First-principles data

monoclinic Pt<sub>4</sub>HfS<sub>4</sub>Se<sub>6</sub> [C2/m], two-dimensional crystal, 2-layer-thick film by HSE06+D3(BJ) => theoretical band gap 1.29 eV
monoclinic SnW<sub>2</sub>S<sub>4</sub>Se<sub>2</sub> [Cm], two-dimensional crystal, 1-layer-thick film by HSE06@PBE => theoretical band gap 0.98 eV
monoclinic Ag<sub>4</sub>Zr [C2/m] by HSE06 => theoretical band gap 0.00 eV
C40 NbSi2 [P6422], (11-20) surface, 4.0 Å film by r2SCAN => theoretical band gap 0.00 eV [experimental value: bulk NbSi2 (P6222): band gap = 0 eV (a metal, no gap)]
monoclinic Cr<sub>3</sub>V<sub>4</sub> (010) surface [Cm], t<sub>film</sub> = 5.8 Å by HSE06 => theoretical band gap 0.00 eV
Sc<sub>5</sub>Si<sub>2</sub>Te<sub>2</sub>, (001)-oriented slab, about 11 Å thick, orientation given in the ordered crystal's axes, with yttrium in place of the outermost scandium by HSE06 => theoretical band gap 0.00 eV
ZrGeSeTe3 [Cmc21] by HISS+SOC => theoretical band gap 1.15 eV
hexagonal GaIrV (10-10) surface [P-62m], t<sub>film</sub> = 12.4 Å by PBEsol => theoretical band gap 0.00 eV
rhombohedral ScHCl [R-3m], two-dimensional crystal, 3-layer-thick film by HSE06+D3(BJ) => theoretical band gap 0.00 eV
orthorhombic GaSBr [Pmn2<sub>1</sub>], two-dimensional crystal, 2-layer-thick film by r2SCAN+D3(BJ) => theoretical band gap 2.77 eV
rhombohedral ZrYN<sub>2</sub> [R-3m] by HSE06 => theoretical band gap 0.00 eV
Ga2AlPAs2 [Imm2], (010) surface, 11.9 Å film by LDA => theoretical band gap 0.89 eV